Calculated properties

According to LDA, Nb2CN (space group P4/nmm) (-2.4% uniaxial strain along [001], other dimensions held) has a N(E) within ~0.2 eV of E<sub>F</sub> of 0.413 states/eV per atom.
According to r2SCAN, NbTe$_{4}$W (space group P$\bar{6}$m2) has a N(E) within ~0.2 eV of E<sub>F</sub> of 0.522 states/eV per atom.
According to PBEsol, PtNi (space group P-6m2) has a N(E) within ~0.2 eV of E<sub>F</sub> of 1.694 states/eV per atom, an average Fermi velocity of 2.458 10⁵ m/s, a DOS spin polarization near E<sub>F</sub> of -74.31 %, a largest atomic spin magnetic moment of 0.801 μ_B, a direction-averaged ω<sub>p</sub> of 6.217 eV and a Drude ħω_p (ab-plane component) of 6.748 eV. As measured, Ni0.5Pt0.5 (alloy, Fm-3m) has an ordered moment of 0.28 μB (for Ni, magnetic diffuse neutron scattering).
At the PBEsol+D3 level, MgCu<sub>6</sub>Zn (space group P4/mmm) (under biaxial strain of +1.6% in the (110) plane) shows a N(E) within ~0.2 eV of E<sub>F</sub> of 0.299 states/eV per atom.
According to WC, ZnSnSSe (space group Amm2) (at 6 GPa) has a N(E) within ~0.2 eV of E<sub>F</sub> of 0.243 states/eV per atom and an average Fermi velocity of 5.060 10⁵ m/s.
At the PBE level, ScNi5 (space group P6/mmm) (-2.4% uniaxial strain along [0001], other dimensions held) shows a N(E) within ~0.2 eV of E<sub>F</sub> of 0.984 states/eV per atom, a DOS spin polarization near E<sub>F</sub> of -23.52 %, a largest atomic spin magnetic moment of 0.386 μ_B, a total energy per atom referenced to zero strain of 8.581 meV atom⁻¹ and a uniaxial stress σ (positive in tension) of -8.521 GPa.
According to LDA, Li<sub>4</sub>CuAsF<sub>3</sub> (space group P6/mmm) (under uniaxial strain of +2.25% in the [0001] direction, other dimensions fixed) has a N(E) within ~0.2 eV of E<sub>F</sub> of 0.453 states/eV per atom.
At the LDA level, Mn<sub>2</sub>Co<sub>3</sub>Pt<sub>3</sub> (space group Pmm2) shows a N(E) within ~0.2 eV of E<sub>F</sub> of 1.522 states/eV per atom, a DOS spin polarization near E<sub>F</sub> of 20.26 % and a largest atomic spin magnetic moment of 2.683 μ_B.
At the LDA level, Ge<sub>2</sub>Ga<sub>2</sub>Te<sub>5</sub> (space group P-3m1) shows a N(E) within ~0.2 eV of E<sub>F</sub> of 0.374 states/eV per atom.
According to PBEsol, ZrTiSi<sub>2</sub> (space group P2<sub>1</sub>/m) (under biaxial strain of +3% in the (100) plane) has a N(E) within ~0.2 eV of E<sub>F</sub> of 0.296 states/eV per atom, a total energy per atom referenced to zero strain of 26.41 meV atom⁻¹ and an avg. in-plane stress (+ = tension) of 8.348 GPa.
At the PBE+D3(BJ) level, CuInBr4 (space group P3m1) shows a N(E) within ~0.2 eV of E<sub>F</sub> of 0.984 states/eV per atom, a DOS spin polarization near E<sub>F</sub> of -32.72 % and a largest atomic spin magnetic moment of 0.301 μ_B.
According to revTPSS, SrCaHfNbO<sub>6</sub> (space group F-43m) has a N(E) within ~0.2 eV of E<sub>F</sub> of 0.218 states/eV per atom.
According to PBE, Fe<sub>2</sub>CoPd (space group P4/mmm) (-1.5% (001) biaxial strain, out-of-plane dimension fixed) has a N(E) within ~0.2 eV of E<sub>F</sub> of 0.783 states/eV per atom, an average Fermi velocity of 3.260 10⁵ m/s, a DOS spin polarization near E<sub>F</sub> of -61.69 % and a largest atomic spin magnetic moment of 2.778 μ_B.
At the PBE level, GaAlAsP<sub>3</sub> (space group P3m1) shows a N(E) within ~0.2 eV of E<sub>F</sub> of 0.168 states/eV per atom.
At the PBEsol level, Cr<sub>3</sub>Co<sub>3</sub>Ir<sub>2</sub> (space group P-6m2) shows a N(E) within ~0.2 eV of E<sub>F</sub> of 1.019 states/eV per atom.
At the PBEsol level, Cs<sub>3</sub>Bi<sub>2</sub> (space group C2/c) shows a N(E) within ~0.2 eV of E<sub>F</sub> of 1.167 states/eV per atom.
At the LDA level, Ti<sub>4</sub>ZnGeC<sub>2</sub> (space group P-6m2) shows a N(E) within ~0.2 eV of E<sub>F</sub> of 0.502 states/eV per atom.
According to PBEsol, Nb<sub>3</sub>RuN<sub>4</sub> (space group P3m1) (under biaxial strain of +1.5% in the (0001) plane) has a N(E) within ~0.2 eV of E<sub>F</sub> of 0.459 states/eV per atom, a total energy per atom referenced to zero strain of 6.128 meV atom⁻¹ and an avg. in-plane stress (+ = tension) of 6.031 GPa.
At the revPBE level, W<sub>2</sub>Al<sub>2</sub>BC (space group Amm2) shows a N(E) within ~0.2 eV of E<sub>F</sub> of 0.335 states/eV per atom.
According to PBE, C54 titanium disilicide (space group Fddd) (under biaxial strain of +1.2% in the (001) plane) has a N(E) within ~0.2 eV of E<sub>F</sub> of 0.368 states/eV per atom, a total energy per atom referenced to zero strain of 3.946 meV atom⁻¹ and an avg. in-plane stress (+ = tension) of 3.637 GPa.
According to PW91, CdTi<sub>4</sub>P<sub>4</sub>S (space group I4/mmm) has a N(E) within ~0.2 eV of E<sub>F</sub> of 0.765 states/eV per atom.
At the r2SCAN level, CuCo<sub>3</sub> (space group R-3m) shows a N(E) within ~0.2 eV of E<sub>F</sub> of 0.713 states/eV per atom, an average Fermi velocity of 3.997 10⁵ m/s, a DOS spin polarization near E<sub>F</sub> of -63.72 % and a largest atomic spin magnetic moment of 1.884 μ_B.
At the PBEsol level, AgZn (space group Pm-3m) (on the lattice of AgCd) shows a N(E) within ~0.2 eV of E<sub>F</sub> of 0.285 states/eV per atom and an average Fermi velocity of 13.51 10⁵ m/s.
According to rev-vdW-DF2, GePbCSn (space group R3m) has a N(E) within ~0.2 eV of E<sub>F</sub> of 0.211 states/eV per atom and an average Fermi velocity of 4.954 10⁵ m/s.
At the PBEsol level, PdFe (space group P4/mmm) (using the NiFe cell parameters) shows a N(E) within ~0.2 eV of E<sub>F</sub> of 0.645 states/eV per atom, an average Fermi velocity of 4.596 10⁵ m/s, a DOS spin polarization near E<sub>F</sub> of -8.76 %, an isotropic shear modulus μ (Hill approximation) of 176.8 GPa, a Young's modulus E in the Hill approximation of 472.0 GPa and an elastic stiffness constant C<sub>11</sub> of 849.0 GPa.
At the PBEsol level, ZrTi<sub>2</sub>PdSi<sub>4</sub> (space group Pm) (under uniaxial strain of -1.5% in the [010] direction) (remark: doubtful: the average over energy may be far from the value at the Fermi level itself, and can even change the other way) shows a N(E) within ~0.2 eV of E<sub>F</sub> of 0.622 states/eV per atom.
According to rVV10, AuSrH<sub>3</sub> (space group Pm-3m) has a N(E) within ~0.2 eV of E<sub>F</sub> of 0.142 states/eV per atom.
At the PBE level, rock-salt carborundum (space group Fm-3m) (under biaxial strain of +1% in the (001) plane) shows a N(E) within ~0.2 eV of E<sub>F</sub> of 0.149 states/eV per atom, a total energy per atom referenced to zero strain of 1.982 meV atom⁻¹ and an avg. in-plane stress (+ = tension) of 3.819 GPa.
According to PBE, ZrHfSiGe (space group Pmmm) has a N(E) within ~0.2 eV of E<sub>F</sub> of 0.409 states/eV per atom and an average Fermi velocity of 4.376 10⁵ m/s.
At the SCAN level, zeta′-Au<sub>5</sub>Sn (under uniaxial strain of -3% in the [1-100] direction) shows a N(E) within ~0.2 eV of E<sub>F</sub> of 0.266 states/eV per atom.
According to PBE, AuCuSn<sub>2</sub> (space group P-3m1) has a N(E) within ~0.2 eV of E<sub>F</sub> of 0.340 states/eV per atom, an average Fermi velocity of 11.25 10⁵ m/s, an isotropic shear modulus μ (Hill approximation) of 25.30 GPa, a Young's modulus E in the Hill approximation of 68.34 GPa, an elastic stiffness constant C<sub>11</sub> of 98.34 GPa and an elastic stiffness constant C<sub>12</sub> of 69.09 GPa.
At the LDA level, TiNbO4 (space group I-4m2) (on the lattice of NbWO4) shows a N(E) within ~0.2 eV of E<sub>F</sub> of 0.476 states/eV per atom.